Calculated properties

When InW2N5 [Pbam] is calculated with r2SCAN, the density ρ is 7.58 g cm⁻³, the energy above the lowest-energy combination of other phases is 96 meV atom⁻¹ and the cohesive energy is 5.57 eV atom⁻¹.

When Fe6CoRu2Rh2Ga [P2/m, no. 10] is calculated with r2SCAN, the highest magnetic moment on any atom is 3.22 μ_B, the magnetization is 1.77 T, the Fermi-level spin polarization magnitude is 38 % and the min(E_non-FM) − E_FM is 65.6 meV per magnetic atom.

We ran r2SCANh on LiCaFeN2 [P3m1, no. 156] and found that its volume per atom is 11.4 Å³/atom.

When MnSi2Bi [P2/m, no. 10] is calculated with r2SCAN+rVV10, the volume per atom is 17.2 Å³/atom.

When Al2GeSb2 [I41md] is calculated with r2SCAN+rVV10, the magnetic moment is 0.00 Bohr magnetons per atom.

We ran r2SCAN+rVV10 on CdAlSbSe [R3m, no. 160] and found that its volume per atom is 28.6 Å³/atom.

When VPt2Sb3 [P-6m2, no. 187] is calculated with r2SCAN+rVV10, the density ρ is 10.70 g cm⁻³, the energy above the lowest-energy combination of other phases is 253 meV atom⁻¹, the cohesive energy is 4.54 eV atom⁻¹ and the DOS at E_F is 0.51 per eV per atom.

When ZnNiRuO4 [Imma, no. 74] is calculated with r2SCAN+U, the ν of the most intense IR absorption is 500 cm⁻¹, the IR intensity of the strongest mode is 968 km/mol per formula unit, the ΣI_IR/V (all modes) is 67.41 km/mol per Å³, the strongest IR peak intensity normalized to the sum of all IR intensities is 19 % and the ω_max(Γ) without LO-TO splitting is 661 cm⁻¹.

We ran PBEsol on the (0001) surface of Ru3Rh [P63/mmc] and found that its specific surface energy is 2.58 J/m².

We ran r2SCAN on m-ZrO2 and found that its volume per atom is 11.8 Å³/atom. Measurements on it find a volume of 11.70 Å³/atom (diffraction).

When Ho8Os6Ir18B5 [Pm-3m, no. 221] is calculated with r2SCAN (remark: 4f levels left out), the computed bandgap is 0.00 eV.

We ran r2SCAN on Rh4O3 [R32, no. 155] and found that its volume per atom is 11.6 Å³/atom.